Simulation summary

## Mg4Zn4S3O2SeTe2 (space group Pmm2)
MS0 results
remark: doubtful: it includes the strain energy of another functional's geometry
E_form: -1.10 eV per atom

## Al2O3 (space group P21/c)
MACE-MPA-0 (machine-learned potential) results
E_form: -3.10 eV per atom
observed: Al2O3 (rhombohedral, R-3c): formation enthalpy = -3.4735 eV/atom (298 K)

## TaNb2Mo3 (space group #51)
DFT-LDA results
remark: doubtful: it includes the strain energy of another functional's geometry
E_form: -0.08 eV per atom

## TmPt3 (space group Pm-3m)
SevenNet-l3i5 (machine-learned potential) results
E_form: -1.08 eV per atom
observed: formation enthalpy = -364.4 kJ/mol (powder, direct synthesis calorimetry)

## Ir5RhAl6 (space group #65)
MS0 results
remark: doubtful: it includes the strain energy of another functional's geometry
E_form: -1.06 eV per atom

## Hf2Ta2C3 (space group C2/m)
HSE results
remark: doubtful: it includes the strain energy of another functional's geometry
E_form: -0.91 eV per atom

## SrIrSi (space group #129)
r²SCAN-L results
remark: doubtful: it includes the strain energy of another functional's geometry
E_form: -0.75 eV per atom

## PdPt3Ni4Ge2Ti2 (space group #107)
MACE-MPA-0 (machine-learned potential) results
E_form: -0.45 eV per atom

## Ga2SnTe (space group I-42d)
DFT-LDA results
remark: doubtful: it includes the strain energy of another functional's geometry
E_form: -0.13 eV per atom

## TiTaW2Mo4 (space group #166)
GGA-PBEsol results
E_form: -0.14 eV per atom

## Ca2Sc2Sb2P (space group #139)
HSE results
remark: doubtful: it includes the strain energy of another functional's geometry
E_form: -1.19 eV per atom

## BiIn3Se6 (space group P21/m)
r²SCAN+rVV10 results
E_form: -0.60 eV per atom

## Cd3Zn2SeTe4 (space group R3m)
PET-MAD-S 1.6 (machine-learned potential) results
E_form: -0.61 eV per atom

## Nb4InC2Se (space group P-6m2)
GGA-PBEsol results
E_form: -0.64 eV per atom

## MgLaIrSi2 (space group #119)
vdW-DF2 results
remark: doubtful: it includes the strain energy of another functional's geometry
E_form: -0.58 eV per atom

## Cd3Zn3Se5Te (space group #8)
PET-MAD-S 1.6+D3(BJ) (machine-learned potential) results
E_form: -0.74 eV per atom

## ZnO (space group I4/m)
SevenNet-0 (machine-learned potential) results
E_form: -1.39 eV per atom
observed: ZnO (P63mc): formation enthalpy = -348 kJ/mol (298 K)

## Na2PdZnO4 (space group #10)
vdW-DF results
E_form: -1.38 eV per atom

## SrPd2As4 (space group #139)
GGA-PBEsol results
E_form: -0.42 eV per atom

## CoNiAs (space group #216)
GGA-PBEsol results
E_form: -0.21 eV per atom

## BaLa2Co (space group #164)
MACE-MPA-0 (machine-learned potential) results
E_form: -0.07 eV per atom

## MgTiZn2 (space group #225)
PET-MAD-S 1.6 (machine-learned potential) results
E_form: -0.13 eV per atom

## RuRh2Co2 (space group #156)
r²SCAN results
E_form: 0.08 eV per atom

## Fe2NiGa (space group #139)
DFT-LDA results
remark: doubtful: it includes the strain energy of another functional's geometry
E_form: -0.16 eV per atom

## silica (space group #1)
WC results
remark: doubtful: it includes the strain energy of another functional's geometry
E_form: -2.74 eV per atom
observed: SiO2 (amorphous, glass): formation enthalpy = -3.1213 eV/atom

## Ag4Sc4Cd3InAl4 (space group #71)
PET-MAD-S 1.6 (machine-learned potential) results
E_form: -0.25 eV per atom

## ZrMoN (space group #129)
PET-OMAD-S (machine-learned potential) results
E_form: -1.29 eV per atom

## PtNiS4 (space group #10), two-dimensional structure, layer number N = 1
MACE-MPA-0 (machine-learned potential) results
remark: doubtful: it includes the strain energy of another functional's geometry
E_form: -0.26 eV per atom

## HfTeSe4 (space group #10), two-dimensional structure, layer number N = 1
HSE06+D3(BJ) results
remark: doubtful: it includes the strain energy of another functional's geometry
E_form: -0.59 eV per atom

## SrPt4P6 (space group #15)
optB88-vdW results
remark: doubtful: it includes the strain energy of another functional's geometry
E_form: -0.81 eV per atom

## YAgS2 (space group #113)
HSE results
E_form: -1.55 eV per atom

## WIr2Ga (space group #123)
PET-OMAD-S (machine-learned potential) results
E_form: -0.38 eV per atom